crystal & symmetry & case & measured & functional & remark & result \\
\hline
tetragonal Rh₅AgP & P4/mmm & keeping the Pd₅AgP lattice & - & r²SCAN & - & reflectance at 589 nm 69.23 %; refractive index at 589 nm 2.054; extinction coefficient at 589 nm 4.168; refractive index at 193 nm 1.298; extinction coefficient at 193 nm 1.777 \\
orthorhombic Ta₅Al & Cmmm & uniaxial [010] strain of +2.25%, laterally clamped & - & PBEsol & - & density of states within about 0.2 eV of the Fermi level 0.968 states/eV per atom; energy relative to the unstrained cell 7.301 meV/atom; uniaxial stress, positive in tension 5.982 GPa \\
monoclinic Pt₁₆BiSb & C2/m & - & - & r²SCAN & - & volume 16.0 Å³ per atom \\
cubic perovskite thallium manganese trifluoride & - & +1% uniaxial deformation along [001] & - & PBEsol & doubtful & mean electron effective mass 0.48 electron masses \\
Rb2ZrI3Br3 & R-3m & at 3 GPa & - & HSE06 & - & change in volume -17.20 % \\
C28H30O2S2 & P-1 & - & - & r2SCAN+D3(BJ) & without LO-TO splitting & highest zone-center phonon frequency 3193 cm⁻¹ \\
cubic MgNbOsAl & F4̄3m & - & - & N12 & - & volume 15.3 Å³ per atom \\
monoclinic TiPt₄Te₁₀ & C2/m & external pressure of 3 GPa & - & r2SCAN+D3(BJ) & - & density of states within about 0.4 eV of the Fermi level 0.404 states/eV per atom \\
rhombohedral Hf₃Cr₂C₄N & R3m & - & - & PBEsol & doubtful & density of states within about 0.2 eV of the Fermi level 0.338 states/eV per atom; spin polarisation near the Fermi level -37.34 %; largest spin moment on one atom 1.661 μB \\
Ir7Pt & Fmm2 & -1.5% uniaxial strain along [001] & - & r²SCAN & - & longest distance from Pt to its first shell of neighbours 2.772 Å; mean transverse strain 0.430 % \\
trigonal BaIrRhO₆ & P312 & - & - & MACE-MPA-0 (machine-learned potential) & - & shear modulus (Hill average) 27.51 GPa; Young's modulus (Hill average) 74.21 GPa; elastic constant C11 145.8 GPa; elastic constant C12 80.21 GPa; elastic constant C13 49.69 GPa; elastic constant C33 106.2 GPa \\
MgBeCd2Te4 & P3m1 & - & - & AM05 & - & hole mass (harmonic mean over directions) 0.307 m_e \\
triclinic CuAgAl₂S₂Te₂ & P1 & 58% unlike-species pairs, P1 ordering & - & AM05 & doubtful: it includes the strain energy of another functional's geometry & formation energy -0.44 eV per atom \\
chalcopyrite cadmium tin diarsenide & - & biaxial ε_∥ = +3%, (001) plane & - & sX-LDA & - & energy relative to the unstrained cell 10.93 meV/atom; mean in-plane stress, positive in tension 2.004 GPa \\
C16H8Br8GaS4Se8 & C2/c & - & volume = 19.03 Å³/atom (293 K, diffraction) & rVV10 & - & volume 18.7 Å³ per atom \\
tetragonal Co₂WGe₃ & P4̄m2 & keeping the Co₂WSi₃ lattice & - & MACE-MPA-0 (machine-learned potential) & - & elastic constant C44 47.19 GPa; Poisson's ratio (Hill average) 0.398; longitudinal speed of sound in a polycrystal 5.800 km/s; transverse speed of sound in a polycrystal 2.388 km/s; elastic Debye temperature 335.6 K \\
Rh8Fe & I4/mmm & - & - & SevenNet-l3i5 (machine-learned potential) & - & volume 13.9 Å³ per atom \\
HfGeO4 & P-4m2 & - & - & PBE0 & - & calculated band gap 3.28 eV \\
monoclinic GaAl₂P₃ & Cc & +1% uniaxial deformation along [100] & - & PBEsol+D3(BJ) & - & calculated band gap 1.41 eV \\
delafossite ScCuO₂ & R3̄m & biaxial ε_∥ = +1.5%, (0001) plane & unstrained ScCuO2 (3-layer polytype, R-3m): optical gap = 3.88 eV (powder, UV-vis absorption spectra) & PBEsol+U & - & calculated band gap 2.74 eV \\
kesterite-type Cu₂ZnGeTe₄ & - & +0.5% uniaxial deformation along [001] & - & r²SCAN & - & mean transverse strain -0.179 % \\
monoclinic La₂Cu₂Au₃ & C2/m & keeping the La₂Pd₂Au₃ lattice & - & LDA & - & density of states within about 0.2 eV of the Fermi level 0.648 states/eV per atom \\
orthorhombic ordered Mg₀.₅Zn₀.₂₅Hg₀.₂₅Te & Aem2 & - & - & HSE06 & - & energy relative to the Pm order 0.436 meV/atom \\
orthorhombic ordered MgS₀.₂₅Se₀.₇₅ & Amm2 & biaxial ε_∥ = +1.2%, (001) plane & - & r²SCAN & - & volume 25.4 Å³ per atom \\